DFT results

According to r2SCAN, tetragonal lanthanum oxide bromide [P4/nmm] has a volume of 22 Å³/atom. Experiment gives it a volume of 21.31 Å³/atom (diffraction).
According to PBE, rhombohedral Ba₂NiTeO₆ [R3̄m] has a volume of 14 Å³/atom. Experiment gives it a volume of 13.87 Å³/atom (diffraction).
At the r2SCAN+rVV10 level, monoclinic potassamide [P2₁/m] shows a density of 1.80 g/cm³, an energy above competing phases of -104 meV/atom and a cohesive energy of 3.05 eV/atom. As measured, it has a density of 1.59 g/cm³.
According to r2SCAN, Li3Mn(CN2)N [P4/nmm] has a density of 2.48 g/cm³, an energy above competing phases of 25 meV/atom and a cohesive energy of 4.42 eV/atom.
At the r2SCAN+rVV10 level, orthorhombic thallium titanium oxide (Tl₂TiO₃) [Pnma] shows a volume of 19 Å³/atom.
According to PBE, cubic Be₄O(SO₄)₃ [P4̄3m] has a formation energy of -1.8 eV/atom.
According to G0W0 from r2SCAN, triclinic Ba₂ZnB₆O₁₂ [P1̄] has a computed excess of the least direct gap over the band gap by G0W0, before the exciton of 0.32 eV.
At the r2SCAN level, AuCu3-type ThIn₃ shows a bulk modulus of 72 GPa.
At the r2SCAN level, CsLuTa2O7 [R3] shows a shear modulus of 23 GPa and a Young's modulus of 53 GPa.
According to r2SCAN, orthorhombic Mn-Fe-Ru compound Mn₄FeRu [Cmmm] has a volume of 13 Å³/atom.
According to HSE06, NaGeH3 [R3m] has a computed band gap of 3.4 eV.
At the r2SCAN level, chromium germanium carbide MAX phase shows a largest atomic moment of 1.94 μB, a magnetisation of 0.00 T, a size of the spin polarisation at Fermi level of 0.0 % and a lead of parallel spins over the best other order of -52 meV per magnetic atom.